Within DFT-PBEsol, Ca2SbAu in I4/mmm, no. 139 is found to have a volume of 25.2 Å³ per atom.

Within DFT-PBEsol, In2Ga2PSb3 in Cm, no. 8 (pressurized to 3 GPa) is found to have a volume of 27.6 Å³ per atom.

Sc2S in P4/nmm, no. 129 was studied in HISS, where its volume equals 20.2 Å³ per atom.

Within optB88-vdW, AlInGa4P2As4 in C222, no. 21 is found to have a volume of 23.5 Å³ per atom.

Within SevenNet-0 (machine-learned potential), Mg2Zn3S4Te in R3m is found to have a volume of 23.1 Å³ per atom.

Experiment gives BiSCl (Pnma) a volume of 25.79 Å³/atom (diffraction). BiSCl in P3m1 was studied in PET-MAD-S 1.6+D3(BJ) (machine-learned potential), where its volume equals 27.8 Å³ per atom.

In the lab, KSi (P-43n) shows a volume of 31.40 Å³/atom (293 K, diffraction). potassium silicide in P3m1, no. 156 was studied in rev-vdW-DF2, where its volume equals 33.7 Å³ per atom.

Ti4PAsBiSb in P2/m, no. 10 (under biaxial strain of +3% in the (001) plane) was studied in vdW-DF3-opt1, where its volume equals 19.3 Å³ per atom.

Within MACE-MPA-0 (machine-learned potential), ZnCd3As4O14 in C2, no. 5 is found to have a volume of 13.9 Å³ per atom.

Within hybrid DFT (HSE06), Li2TlPO4 in I-42m, no. 121 (uniaxial [100] strain of -1.5%) is found to have a volume of 12.6 Å³ per atom.

Experiment gives SnS (Pnma) a volume of 24.54 Å³/atom (diffraction). Within PET-OMat-S (machine-learned potential), alpha-tin monosulfide in Pnma, no. 62 is found to have a volume of 25.7 Å³ per atom.

Within hybrid DFT (HSE06), Sn2C in I-4m2, no. 119 is found to have a volume of 21.6 Å³ per atom.